Simulation summary

Formula & Symmetry & System & measured & Theory & Volume [Å³/atom] \\
\hline
AgCuHgSiSe4 & I-4 & - & - & r2SCAN & 24.1 \\
CsTa34S4 & P4/mmm & - & - & r2SCAN & 19.1 \\
rhombohedral Mg3Al2O6 & R-3m, No. 166 & - & - & r2SCAN & 9.9 \\
trigonal Ni3Al2Si & P-3m1, No. 164 & - & - & PBEsol & 11.4 \\
HfTi4N4 & C2/c & - & - & r2SCAN & 11.1 \\
triclinic ZnIn3Al3SnN8 & P1, No. 1 & - & - & r²SCAN+rVV10 & 12.8 \\
triclinic Hf15WO32 & P1, No. 1 & - & - & r2SCAN & 11.5 \\
orthorhombic K6Ir2O9 & Pmmn, No. 59 & - & - & r2SCAN & 17.6 \\
monoclinic MgNi14In4SbN4 & P2_1/m, No. 11 & - & - & revTPSS & 11.8 \\
orthorhombic Cd2TeO5 & Cmcm, No. 63 & - & - & HSE06 & 14.5 \\
cubic strontium molybdate(IV) & Pm-3m, No. 221 & - & - & r2SCAN & 12.7 \\
trigonal Ni6Co2O9 & P-31m, No. 162 & - & - & HSE06 & 9.2 \\
monoclinic Nb3Ge5As & C2, No. 5 & - & - & r²SCAN+rVV10 & 16.1 \\
monoclinic PrCuS2 & P2_1/c, No. 14 & - & volume 20.10 Å³/atom (diffraction) & r2SCAN & 20.3 \\
o-phosphorus(V) oxide & - & - & volume 12.45 Å³/atom (diffraction) & r2SCAN & 12.7 \\
monoclinic Li5Be2Mo8Si12B2N32 & C2/m, No. 12 & - & - & r²SCAN+rVV10 & 9.5 \\
hexagonal TiTcSi & P-62m, No. 189 & - & - & LDA & 13.7 \\
orthorhombic K2GeAs2 & Ibam, No. 72 & - & volume 30.58 Å³/atom (diffraction) & rev-vdW-DF2 & 30.6 \\
cubic KAg3O4 & Pm-3n, No. 223 & - & - & r2SCAN & 13.4 \\
rhombohedral Bi3Zn2Ta3O14 & R-3m, No. 166 & - & - & HSE06 & 12.8 \\
LaInS2 & R-3m & - & - & HSE06 & 29.1 \\
triclinic Fe12VO4(PO4)7 & P1, No. 1 & - & - & r²SCAN+U & 11.8 \\
Ge2Sb & Cmcm & - & - & r2SCAN & 27.5 \\
TlMg7ScSi7F48 & P1 & - & - & r2SCAN & 11.6 \\
monoclinic ScAgC6Te2 & P2_1/m, No. 11 & - & - & r²SCAN+rVV10 & 16.7 \\
cubic MgRh2Ga & Fm-3m, No. 225 & - & - & r2SCAN & 13.9 \\
monoclinic LiNb3O8 (lithium triniobate) & P2_1/c, No. 14 & - & volume 11.39 Å³/atom (diffraction) & r2SCAN & 11.5 \\
cubic TbNi4In & F-43m, No. 216 & - & - & r2SCAN & 14.2 \\
tetragonal W3Ge & P4/nmm, No. 129 & NSP calculation & - & r2SCAN & 15.5 \\
titania(B) & - & - & TiO2 (P42/mnm): volume 10.39 Å³/atom (diffraction) & r²SCAN+U+rVV10 & 11.9 \\
orthorhombic Sr2Ce2O5 & Pbam, No. 55 & - & - & r2SCAN & 17.0 \\
triclinic Cs6K6Ge8Ta6Si4O45 & P1, No. 1 & - & - & r2SCAN & 15.8 \\